Simulation summary

Q: What does r²SCAN give for GaBiTeO6 (P312, No. 149) (remark: without LO-TO splitting)?
A: The maximum zone-center phonon frequency (no LO-TO splitting) is 705 cm⁻¹.

Task: estimate the r²SCAN result for Ag2SiS3(001) (P2_1/c, No. 14).
Answer: E_vac − E_VBM 5.7 eV

Q: What does r²SCAN+rVV10 give for W4SrO12(211) (Im-3m, No. 229)?
A: The surface energy σ is 1.2 J/m².

In the lab, CaIn2O4 (Pnma) shows a band gap of 3.88 eV (orthorhombic, powder, diffuse reflectance).
Task: estimate the HSE result for CaIn2O4 (calcium indate) (Pnma, No. 62).
Answer: calculated Eg 3.5 eV

Q: What does r²SCAN give for SnAg2Mg(211) (Fm-3m, No. 225)?
A: The surface energy σ is 0.5 J/m².

Experimentally, Ba2YCu3O7 (Pmmm) has a shear modulus of 63.09 GPa (powder, 0 K, ultrasonic pulse-echo) and a Young's modulus of 182 GPa (orthorhombic, 300 K, self-flux grown, AFM force spectroscopy).
Task: estimate the GGA-PBEsol result for Ba2YCu3O7 (yttrium barium copper oxide) (Pmmm, No. 47).
Answer: shear modulus 63 GPa and elastic modulus 162 GPa

Q: What does r²SCAN+rVV10 give for Ag2S3(131) (Fdd2, No. 43)?
A: The surface energy σ is 0.4 J/m².

Q: What does r²SCAN give for La6MoO12 (R-3)?
A: The mass density is 6.13 g/cm3, the energy above the convex hull of competing phases is 6 meV per atom and the cohesive energy is 6.76 eV per atom.